DFT-PBEsol gives an intermetallic GaAl(100) slab (No. 39) (film thickness 13.7 Å) (remark: doubtful: it includes the strain energy of another functional's geometry) an E_surf of 0.79 J m⁻². RPBE gives Li2TaNbO6 (lithium tantalum niobium oxide) (No. 146) a computed bandgap of 3.63 eV. DFT-r2SCAN predicts that a P_Ti× center in a sheet of TiPBr (calculated in a cell of 36 atoms) has a separation of the outermost nuclei along the surface normal of 3.036 Å, a mean outward relaxation of the nearest neighbours around the defect of 0.027 Å and a greatest distance moved by any host atom of 0.130 Å. DFT-PBEsol predicts that the (001) face of PdNiSi2 (palladium nickel silicide) (No. 11) (film thickness 11.8 Å) (remark: doubtful: it includes the strain energy of another functional's geometry) has an E_surf of 2.04 J m⁻². PBE+D3(BJ) predicts that MgZnO2 (magnesium zinc oxide) (No. 166) has a computed max. energy gap near EF of 2.702 eV and a computed energy gap between occupied and unoccupied states of 2.702 eV. When Mg0.5Zn0.5O (alloy) is measured, the band gap is 4.5 eV (film). PET-OMat-S (machine-learned potential) predicts that a zinc-blende SiGe(110) slab (3.9 Å thick hydrogen-passivated film) has an E_surf with the bulk solid and H2 molecules as reference states of 0.150 J m⁻². rigid-ion Morse (force field) predicts that Mg3Zn2O5 (magnesium zinc oxide) (No. 12) has a bulk elastic modulus of 176 GPa. DFT (LDA) predicts that Pb2TiVO6 (lead titanium vanadium oxide) (No. 123) has a density of states within about 0.4 eV of the Fermi energy of 0.257 states/eV per atom, an isotropic shear modulus μ (Hill approximation) of 104.0 GPa, a VRH Young's modulus of 268.2 GPa, an elastic constant C11 of 354.9 GPa, an elastic constant C12 of 141.0 GPa and an elastic constant C13 of 144.2 GPa. PET-OMat-S+D3(BJ) (machine-learned potential) gives an Al_Ge center in GeSi3O8 (No. 65) (1 of 4 replaced) a substitution energy of -2.54 eV. DFT-PBEsol gives a (110) slab of intermetallic Mn2PdNi (≈8-Å-thick layer with the outermost Mn substituted by V, indices in the ordered crystal's lattice basis) a mean nearest-neighbour distance of 2.469 Å, a separation of the outermost nuclei along the surface normal of 6.104 Å and a distance from a substituted site to the nearest host atom in the film of 2.445 Å. DFT (LDA) gives a TiGeSi(100) slab (No. 43) (film thickness 3.7 Å) (remark: doubtful: it includes the strain energy of another functional's geometry) an E_surf of 1.95 J m⁻². DFT-r2SCAN gives AgCoAl (I4mm) a heat of formation of 0.02 eV atom⁻¹. DFT-PBEsol gives LuSc3N4 (lutetium scandium nitride) (No. 166) an a of 3.205 Å and a c-axis length of 31.37 Å. PET-OMat-S+D3(BJ) (machine-learned potential) gives an isolated sheet of PbSnI4 (lead tin iodide) (No. 10) (3 monolayers) a cleavage energy of 0.19 J m⁻². DFT-PBEsol gives a cuprite Cu2O(111) slab (film thickness 9.8 Å) a conduction band minimum below the vacuum level of 4.35 eV. As measured, Cu2O (cuprite, Pn-3m) has an electron affinity of 3.2 eV. PET-OMAD-S+D3(BJ) (machine-learned potential) predicts that Si substituting for Sb in In2PSb (P-4m2) (1 in 8) has a substitution energy of 0.80 eV.